Calculated properties

W2Co3Al3 in P4mm / MACE-MPA-0 (machine-learned potential) / atomic volume: 13.1 Å^3/atom
AlMoV2 in P42/mmc / WC / computed bandgap energy: 0.00 eV
TaO2 in Fmm2 / LDA+U / density of states N(E) averaged over approximately E_F ± 0.2 eV: 0.596 states/eV per atom / Fermi velocity averaged over the Fermi surface: 2.365 10⁵ m/s
SrMnGa in P4/nmm / PBEsol / atomic volume: 23.4 Å^3/atom
clinopyroxene FeCaSi2O6, spins ferromagnetic / LAK / magnetic moment per atom: 0.40 Bohr magnetons per atom
La3Te4 in I-43d, +2% uniaxial strain along [110], other dimensions held / HSE06 / computed bandgap energy: 0.00 eV
AgTeO3 in P21/m / PBEsol (remark: doubtful) / conduction-band effective mass: 2.16 m0
Cd3P2O8 in P-1 / HSE06 / computed lowest direct bandgap: 4.431 eV / G_Hill: 20.42 GPa / Young's modulus E in the Hill approximation: 55.18 GPa / Poisson's ratio (Voigt–Reuss–Hill average): 0.351 / isotropic aggregate V_P: 4.230 km s⁻¹ / v_t (polycrystal): 2.028 km s⁻¹
NiTa3 in Pm-3n / HSE06 / E_f: -0.04 eV per atom
Mg6Te5Se in C2/m, -3.6% uniaxial strain along [010], other dimensions held / PBEsol / conduction-band effective mass: 0.23 m0
Cd5S2SeTe2 in I4mm, at 2 GPa / r2SCAN / atomic volume: 23.6 Å^3/atom
C5H3BrN2Te2 in P1, at 4 GPa / r2SCAN+D3(BJ) / atomic volume: 13.8 Å^3/atom
Ni3Fe2Mn2 in R3m / MEAM (force field) / lowest q = 0 optical phonon frequency ν_opt (minus sign if imaginary): 51.80 cm-1
TaTiScO6 in P-31c / TPSS (remark: doubtful) / conduction-band effective mass: 1.90 m0
MnFe5Ni2 in P42/mmc / PBEsol+DMFT / largest persistent d-electron local moment in the paramagnet: 2.819 Bohr magnetons / largest instantaneous d-shell magnetic moment: 3.222 Bohr magnetons
Sn4HfS4Se6 in P3m1 / GW (G0W0@PBE) / computed bandgap energy: 1.14 eV
CuCrNb4B4 in P4/m / MACE-MPA-0 (machine-learned potential) / bulk modulus B: 273 GPa
Cd2GeSiP4 in I-4, on the lattice of Pb2GeSiP4 / PBEsol / density of states N(E) averaged over approximately E_F ± 0.2 eV: 0.194 states/eV per atom
Au2PtSc3 in P4/mmm / WC / density of states N(E) averaged over approximately E_F ± 0.2 eV: 0.730 states/eV per atom
C4H5ClN2O4 in P21/c, at 4.5 GPa / HSE06+D3 / lattice parameter along the a axis: 4.914 Å / lattice constant b: 8.257 Å / length of lattice vector c: 14.39 Å / mass density: 2.159 g/cc / mean distance to the closest neighbouring atom: 1.194 Å / distance from chlorine to the closest atom in its first coordination shell: 1.422 Å; vs experiment: C4H5ClN2O4 (P21/c): a = 5.276, b = 8.627 Å (294 K, diffraction, on the paper's own axes)
Ga4BSbAs4 in Imm2 / SCAN+rVV10 (remark: doubtful: the gap is so narrow that the bands may be crossed or inverted) / computed bandgap energy: 0.07 eV
Al4GaN5 in I-4, +3% uniaxial strain along [110] / PBEsol (remark: without LO-TO splitting) / highest-frequency Γ mode without LO–TO splitting: 710 cm-1
HfZr3Si2Ge2 in Pm / PET-MAD-S 1.6 (machine-learned potential) / bulk modulus B: 122 GPa
SnMgKRbTe4 in P422 / MACE-MPA-0 (machine-learned potential) / G_Hill: 7.60 GPa / Young's modulus E in the Hill approximation: 19.24 GPa / ω_max(Γ) of the simulation cell: 230.3 cm-1 / energy difference ΔE with respect to the I222 ordered configuration: 0.402 meV/atom / Poisson's ratio (Voigt–Reuss–Hill average): 0.266 / isotropic aggregate V_P: 2.373 km s⁻¹